{"formula": "PbGe3", "sg": "P-4m2", "case": "at the lattice parameters of SnGe3", "xc": "GGA-PBEsol", "polycrystalline shear modulus in the Voigt-Reuss-Hill approximation [GPa]": 26.93, "VRH-averaged elastic modulus E [GPa]": 70.93, "elastic stiffness c11 [GPa]": 102.3, "elastic stiffness c12 [GPa]": 40.35, "elastic stiffness c13 [GPa]": 51.43, "elastic stiffness c33 [GPa]": 90.06}
{"formula": "MgAg2", "sg": "Cmcm", "xc": "PET-OMat-S (machine-learned potential)", "formation energy [eV/atom]": -0.19}
{"formula": "CuPt-ordered GaP0.5As0.5", "sg": "R3m", "case": "uniaxial strain ∥ [11-20]: +2%, transverse dimensions constant", "xc": "GGA-PBE", "calculated VBM–CBM gap [eV]": 0.53, "observed": "unstrained GaP0.5As0.5 (alloy, F-43m): band gap 2.05 eV"}
{"formula": "Fe2GaN", "sg": "P21", "case": "+3% biaxial strain in the (010) plane, other dimensions held", "xc": "GGA-PBEsol", "density of electronic states g(E) within roughly 0.2 eV on either side of the Fermi level [states/eV per atom]": 0.669, "spin polarisation in the vicinity of the Fermi level [%]": -59.94, "max. atomic spin moment ms [μ_B]": 1.736, "strain energy [meV/atom]": 20.34, "average of the two in-plane principal stresses (tension taken as positive) [GPa]": 9.653}
{"formula": "LaNi2Ge2", "sg": "I4/mmm", "case": "-1% uniaxial strain along [001]", "xc": "GGA-PBE", "calculated VBM–CBM gap [eV]": 0.00, "observed": "unstrained LaNi2Ge2 (I4/mmm): band gap 0 eV (a metal, no gap)"}
{"formula": "Mn2CuAl", "sg": "Pmmm", "xc": "DFT-LDA", "formation energy [eV/atom]": 0.08}
{"formula": "ordered ZnS0.5Se0.5", "sg": "F-43m", "xc": "GGA-PBEsol", "remark": "doubtful: it includes the strain energy of another functional's geometry", "energy relative to the R3m ordering [meV/atom]": 0.064}
{"formula": "Re3B", "sg": "Cmcm", "xc": "MACE-MPA-0 (machine-learned potential)", "formation energy [eV/atom]": -0.22}
{"formula": "MnTaN2", "sg": "P-6m2", "xc": "PET-OMat-S (machine-learned potential)", "remark": "not the ground state; without LO-TO splitting", "ω_max(Γ) [1/cm]": 528}
{"formula": "Ga4Al2P3Bi3", "sg": "P-4m2", "xc": "DFT-LDA", "formation energy [eV/atom]": -0.14}
{"formula": "beta-Sn3N4", "case": "uniaxial strain ε = -2% along [0001]", "xc": "CHGNet 0.3.0 (machine-learned potential)", "strain energy [meV/atom]": 1.997, "uniaxial stress (tension positive) [GPa]": -1.731}
{"formula": "Na2PdMnF7", "sg": "Imma", "xc": "PBE+U", "formation energy [eV/atom]": -2.51}
{"formula": "Cd4As2S", "sg": "P3m1", "xc": "SevenNet-0 (machine-learned potential)", "remark": "without LO-TO splitting", "ω_max(Γ) [1/cm]": 286}
{"formula": "K2LiFeH6", "sg": "P4/mmm", "xc": "GGA-PBEsol", "lowest Γ-point phonon frequency excluding acoustic modes (imaginary reported as negative) [1/cm]": 107.7}
{"formula": "TaHf2VC2", "sg": "Cm", "xc": "r2SCAN meta-GGA", "density of electronic states g(E) within roughly 0.2 eV on either side of the Fermi level [states/eV per atom]": 0.558}
{"formula": "ordered Mg0.5Zn0.5O", "sg": "I4_1/amd", "case": "uniaxial strain ε = +0.5% along [100]", "xc": "GGA-PBEsol", "strain energy [meV/atom]": 0.119, "uniaxial stress (tension positive) [GPa]": 0.959}